Compound  Symmetry  Case  expt.  Method  Remark  Result
V$_2$Mo$_3$Cr$_4$  No. 164  -  -  SCAN+rVV10  -  density of electronic states g(E) within roughly 0.2 eV on either side of the Fermi level 0.503 states/eV per atom
Ba$_2$AuP  No. 160  -  -  LDA  -  calculated band gap E$_g$ 0.86 eV
Nb$_2$Mo$_3$Se$_{10}$  No. 8  -  -  r²SCAN  doubtful: it includes the strain energy of another functional's geometry  formation enthalpy -0.84 eV/atom
güggenite (MgCu$_2$O$_3$)  -  iridium substitutional on magnesium, 1 out of 8  -  GGA-PBEsol  doubtful  energy of substitution 5.32 eV
Ca$_3$WO$_6$ (tricalcium tungstate)  No. 148  -  Ca3WO6 (P21/c): volume = 12.91 Å³/atom (diffraction)  r²SCAN  -  average volume per atom 14.0 Å3/atom
HfZrSn$_2$S$_8$  No. 12  -  -  r²SCAN  -  calculated max. energy gap near E$_F$ 0.697 eV; calculated energy gap between occupied and unoccupied states 0.697 eV
In$_4$N$_2$PAs  No. 1  -  -  SOGGA  -  calculated band gap E$_g$ 0.00 eV
In3Al2P3Sb2  R3m  (11-20) surface, 6.3 Å film  -  HSEsol  -  E$_{vac}$ − E$_{VBM}$ 5.45 eV
InBN2  I-42d  (110) surface, 4.8 Å film  -  GGA-PBEsol  -  surface energy γ 1.27 J m-2
Ta$_2$Nb$_5$Pd  No. 139  neutral antisite tantalum on the palladium sublattice, pure-element reservoirs, 32-atom supercell  -  r²SCAN  -  formation energy 0.46 eV
In$_7$GaAs$_5$Sb$_3$  No. 160  -  -  HSE12  -  calculated energy gap between occupied and unoccupied states 0.059 eV
Li$_2$Al$_2$SeS$_3$  No. 5  -  -  HSE  -  conduction-band effective mass 0.41 m₀
Pb$_2$TiNbO$_6$  No. 123  bismuth substitutional on lead, 1 out of 8  -  PBEsol+DMFT  -  largest long-lived d-shell local moment in the paramagnetic state 0.225 Bohr magnetons; largest unscreened (instantaneous) d-shell local moment 1.454 Bohr magnetons
RuBiAs  No. 14  -  -  r2SCAN+SOC  -  density of electronic states g(E) within roughly 0.4 eV on either side of the Fermi level 0.602 states/eV per atom
Ti$_9$MnGe$_7$  No. 143  near configuration  -  HSE  -  density of electronic states g(E) within roughly 0.4 eV on either side of the Fermi level 0.419 states/eV per atom; spin polarisation near the Fermi level 0.55 %; cell spin magnetic moment 4.583 Bohr magnetons; largest on-site spin moment 4.020 Bohr magnetons
MgIr$_4$  No. 87  (110) face, d$_{slab}$ = 17.2 Å  -  HSEsol  -  density of electronic states g(E) within roughly 0.2 eV on either side of the Fermi level 0.477 states/eV per atom